DFT results

crystal & space group & functional & result & measured \\
\hline
rhombohedral InBiSe$_3$ & R$\bar{3}$m, no. 166 & DFT-HSE06 & calculated direct gap E$_g$^dir 0.83 eV & - \\
orthorhombic Zn$_2$BaAs$_2$ & - & DFT-HSE06 & calculated direct gap E$_g$^dir 0.82 eV; ρ$_{calc}$ 5.93 g/cm3 & - \\
Li2SrTa2O7 & I4/mmm & DFT-HSE06 & calculated direct gap E$_g$^dir 4.16 eV & Li2SrTa2O7 (Cmcm): optical gap 3.9 eV (roughly, at an unstated temperature, by diffuse reflectance, on a powder) \\
monoclinic BiAg$_2$Tl$_3$Te$_4$ & C2/m, no. 12 & DFT-HSE06 & calculated direct gap E$_g$^dir 0.99 eV & - \\